Simulation summary

Calculations on FeTi2S4 [C2/m] with LDA yield a density of states N(E) averaged over approximately EF ± 0.2 eV of 0.525 states/eV per atom.

Calculations on Mg-site Ag (Ag(Mg)) in As2MgV [P6_3/mmc] (1 out of 8) with GGA-PBE yield a substitution energy E_sub of 1.7 eV.

Calculations on a two-dimensional structure of MoReS2Se2 [Cm] (1 monolayer) with GGA-PBEsol yield a density of states N(E) averaged over approximately EF ± 0.2 eV of 0.475 states/eV per atom.

With GGA-PBE, we obtain for Cr2TaNbO8 [C222] a mean Ta–neighbor distance (6 nearest neighbors) of 1.993 Å.

With PBE+D3(BJ), we obtain for a two-dimensional structure of Ga2SSe [P-3m1] (number of layers: 2) an ionization energy of 5.6 eV.

With GGA-PBEsol, we obtain for O substituting for P in Al4PAs3 [R3m] (1 in 4) (remark: doubtful: the moment doesn't fit the electron count, so bands are partly filled on this k-mesh) a calculated HOMO-LUMO gap of 0.000 eV.

With r²SCAN, we obtain for TiCo2NiSi2 [Pmc21] a density of states N(E) averaged over approximately EF ± 0.4 eV of 0.625 states/eV per atom.

With MACE-MPA-0 (machine-learned potential), we obtain for CN2Nb3 [P-6m2] a minimum optical phonon frequency ω_min at the Γ point (imaginary modes negative) of 123.1 cm⁻¹.

With GGA-PBEsol, we obtain for a (110)-oriented surface of thortveitite (O7Sc2Si2) (15.2 Å thick layer) an ionization energy of 7.2 eV.

Calculations on a (101)-oriented surface of InNaTe2 [I4/mcm] (5.4 Å thick layer) with PBEsol+D3(BJ) yield an ionization energy of 4.1 eV.

Calculations on a (110)-oriented surface of CrSi2 [I4/mmm] (6.5 Å thick layer) with PW91 (remark: doubtful: it includes the strain energy of another functional's geometry) yield a surface formation energy of 2.1 J m-2.

With MACE-MPA-0 (machine-learned potential), we obtain for a neutral In vacancy in ScZnInO4 [R3m] (28-atom cell, from the pure elements) a ΔEf of 7.3 eV.

With GGA-PBE, we obtain for a (11-20)-oriented surface of Cd2SSe [P3m1] (6.4 Å thick layer) an ionization energy of 5.9 eV.

With PBE+D3(BJ), we obtain for a (110)-oriented surface of As3Ga2In [Cmc2_1] (8.0 Å thick layer) an E_vac − E_CBM of 3.8 eV.

With GGA-PBE, we obtain for the (010) surface of PdNiSi2 [P21/m] (6.8 Å film) (remark: doubtful) a density of states N(E) averaged over approximately EF ± 0.2 eV of 0.439 states/eV per atom.

With HSE06@PBE, we obtain for AlAs2In4P2Sb [C2] a calculated band-gap energy of 1.0 eV.

Calculations on Mg-site Ag (AgMg) (6-fold site) in alpha-Bi2Mg3 [P-3m1] (1 out of 18) with LDA (remark: doubtful: it includes the strain energy of another functional's geometry) yield a substitution energy E_sub of 1.5 eV.

Calculations on B substituting for Si (site 3 of 4) in GeSi4 [R-3m] (1 in 32) with GGA-PBE yield a calculated widest DOS gap near the Fermi level EF of 0.516 eV and a calculated HOMO-LUMO gap of 0.000 eV. Experiment gives Si0.8Ge0.2 (alloy, amorphous) an optical gap of 1.62 eV (film, hydrogenated (a-Si1-xGex:H), glow discharge).

With PET-OMAD-S+D3(BJ) (machine-learned potential), we obtain for a two-dimensional structure of BiSbTe3 [C2/m] (1 monolayer) a cleavage energy of 0.8 J m-2.

Calculations on Al4In2O12W [P1] with GGA-PBEsol (remark: doubtful) yield an electron effective mass m* of 2.32 m_e.

With TPSS, we obtain for a (010)-oriented surface of MgS3SeZn3 [Cm] (3.9 Å thick layer) an ionization energy of 6.3 eV.

With GGA-PBE, we obtain for Bi2Li3Y [P-3m1] a formation energy per atom of -0.7 eV atom⁻¹.

With GGA-PBE, we obtain for a (100)-oriented surface of IrO4W [Cmmm] (9.9 Å thick layer) an electron work function of 5.5 eV.

With r2SCANh, we obtain for Ba2ZrSnO6 [P4/mmm] a calculated band-gap energy of 4.0 eV. Experimentally, BaZr0.5Sn0.5O3 (alloy, Pm-3m) has a band gap of 4.2 eV (UV-vis diffuse reflectance at room temperature).

Calculations on the (11-20) surface of Mg2AsCl [R3m] (4.4 Å film) with SCAN yield a calculated lowest direct bandgap of 2.261 eV.

With EAM (force field), we obtain for the (111) surface of Fe [Fm-3m] (15.7 Å film) a surface formation energy of 1.4 J m-2. Experimentally, Fe (α (bcc), Im-3m) has a mean surface energy of 2.2 J/m².

Calculations on AuInTe2 [P3m1] with MACE-MPA-0 (machine-learned potential) yield a V/N of 36 Å^3/atom.

With GGA-PBEsol, we obtain for a (100)-oriented surface of GaLaO4Sr [I4mm] (9.6 Å thick layer) an E_vac − E_CBM of 1.9 eV.

With LDA, we obtain for neutral antisite S on the Se sublattice (SSe) in HfReS2Se2 [P-6m2] (24-atom supercell, elemental reference states) (remark: doubtful: it includes the strain energy of another functional's geometry) a ΔEf of -0.9 eV.

With GGA-PBE, we obtain for Al substituting for Ge (next to 4 Ge) in Sn3Ge5 [R3] (1 in 20) a length of lattice vector a of 10.45 Å, a c lattice constant of 6.494 Å, a mean distance between the dopant and its 4 nearest neighbours of 2.593 Å and a lattice volume change on a per-atom basis of 0.817 %.

With GGA-PBEsol, we obtain for Al-site Zn (ZnAl) (next to 4 Ag, 1 Cu and 1 Ni) in Ag2Al5Cu2Ni [Cm] (1 out of 15) a length of lattice vector a of 12.13 Å, a unit-cell parameter b of 4.081 Å, a c lattice constant of 7.145 Å, a mean distance between the dopant and its 6 nearest neighbours of 2.585 Å and a lattice volume change on a per-atom basis of -0.308 %.

With GGA-PBEsol, we obtain for a neutral Cd vacancy (next to 1 S and 3 Se) in Cd2Zn2S3Se [P3m1] (32-atom cell) a mean radial displacement of the defect's first coordination shell (positive outward) of -0.289 Å and a maximum host-atom displacement Δr_max of 0.348 Å.